First-principles data

At the PBEsol+D3 level, the (110) surface of chalcopyrite CuInS2 (I-42d) (5.9 Å film) shows an electron affinity of 4.4 eV. In experiments on CuInS2 (chalcopyrite, I-42d), the electron affinity is 4.04 eV.
According to DFT (r2SCAN), a (100)-oriented YScInN3 surface (C2/m, no. 12) (9.8 Å film) has an electron affinity of 2.2 eV.
At the DFT (PBE) level, a (110)-oriented thortveitite-type Cd2As2O7 surface (C2/m, no. 12) (5.6 Å film) shows an electron affinity of 5.5 eV.
According to DFT (PBE), the (100) surface of monoclinic Y2O3 (C2/m) (4.5 Å film) has an electron affinity of 1.3 eV. When Y2O3 (Ia-3) is measured, the electron affinity is 1.84 eV.
According to HSE06@PBE, a (110)-oriented CaHF surface (F-43m, no. 216) (5.8 Å film) has an electron affinity of 0.8 eV.
At the DFT (PBE) level, a (110)-oriented chalcopyrite LiGaTe2 surface (6.8 Å film) shows an electron affinity of 3.8 eV.
At the DFT (PBE) level, the (110) surface of ZnO (F-43m) (9.8 Å film) shows an electron affinity of 4.8 eV. In experiments on ZnO (P63mc), the electron affinity is 4.5 eV.
At the DFT (PBE) level, a (010)-oriented In3Al2P4Sb surface (Cm, no. 8) (8.2 Å film) shows an electron affinity of 4.1 eV.
At the DFT (PBEsol) level, a (010)-oriented Nb2O5 surface (Pmmn, no. 59) (6.4 Å film) shows an electron affinity of 4.0 eV. Experimentally, Nb2O5 (phase not stated) has an electron affinity of 4.25 eV (from conduction band minimum versus vacuum).
According to DFT (PBE), a free-standing 2D crystal of WSSe (P-3m1, no. 164) (2 layers) has an electron affinity of 4.1 eV.
At the HSE06@PBE level, the (100) surface of Rb2S3 (Cmc21) (7.6 Å film) shows an electron affinity of 2.4 eV.
At the PW91 level, a (11-20)-oriented CuPt-ordered GaAlAs2 surface (R3m, no. 160) (18.0 Å film) shows an electron affinity of 4.1 eV.
According to PBE+D3, a (11-20)-oriented InGaAlP3 surface (P3m1, no. 156) (5.9 Å film) has an electron affinity of 4.9 eV.
According to DFT (r2SCAN), a free-standing 2D crystal of orthorhombic GeSe (3 layers) has an electron affinity of 3.6 eV. When GeSe (Pnma) is measured, the electron affinity is 4.27 eV (ionisation energy less the band gap).
According to DFT (r2SCAN), the (001) surface of PdAs2 (Pa-3) (6.0 Å film) has an electron affinity of 4.8 eV.
According to DFT (PBEsol), a free-standing 2D crystal of MgH2O2 has an electron affinity of 1.1 eV.
At the DFT (r2SCAN) level, the (110) surface of LiI (Fm-3m) (4.3 Å film) shows an electron affinity of 1.8 eV. Measurements on LiI (Fm-3m) find an electron affinity of 1.4 eV.
According to DFT (PBEsol), a (100)-oriented SrCaTi2O6 surface (I-42m, no. 121) (5.5 Å film) has an electron affinity of 2.2 eV.
According to PBE+D3(BJ), a (10-10)-oriented wurtzite AlN surface (P63mc, no. 186) (10.8 Å film) has an electron affinity of 3.0 eV. Experiment gives AlN (P63mc) an electron affinity of 1.9 eV.
At the PBE+D3 level, a (11-20)-oriented Sn2SiGe3 surface (P3m1, no. 156) (4.2 Å film, hydrogen-capped) shows an electron affinity of 2.9 eV.
At the DFT (PBE) level, the (11-20) surface of HfTiSi2C4 (P3m1) (4.9 Å film) shows an electron affinity of 3.9 eV.
At the DFT (r2SCAN) level, a free-standing 2D crystal of tetradymite-type Bi2SeTe2 (3 layers) shows an electron affinity of 4.6 eV.
At the DFT (PBE) level, the (010) surface of ZrTiO4 (P21212) (7.7 Å film) shows an electron affinity of 3.8 eV.
According to DFT (LDA), a (11-20)-oriented Al3NPAs surface (P3m1, no. 156) (3.7 Å film) has an electron affinity of 4.1 eV.
At the DFT (LDA) level, the (100) surface of GeSnO4 (Cmmm) (9.8 Å film) shows an electron affinity of 7.5 eV.
According to RPBE, the (11-20) surface of Mg2AsCl (R3m) (8.7 Å film) has an electron affinity of 4.2 eV.
At the HSEsol level, a (110)-oriented zinc-blende CdSe surface (11.0 Å film) shows an electron affinity of 4.3 eV. Measurements on CdSe (hexagonal, P63mc) find an electron affinity of 4.95 eV.
At the PW91 level, a free-standing 2D crystal of As2Se3 (C2/m, no. 12) (2 layers) shows an electron affinity of 4.5 eV.
According to revTPSS, a (11-20)-oriented Ga5P3As2 surface (R3m, no. 160) (7.8 Å film) has an electron affinity of 4.1 eV.
At the DFT (PBEsol) level, a (010)-oriented TiGeO4 surface (Cmmm, no. 65) (16.3 Å film) shows an electron affinity of 6.8 eV.
According to HSE06@PBE, a (0001)-oriented β-Ge3N4 surface (7.8 Å film) has an electron affinity of 5.0 eV.
According to DFT (PBEsol), the (100) surface of tetragonal WO3 (P4/ncc) (7.9 Å film) has an electron affinity of 6.9 eV. When WO3 (P21/c) is measured, the electron affinity is 6.4 eV.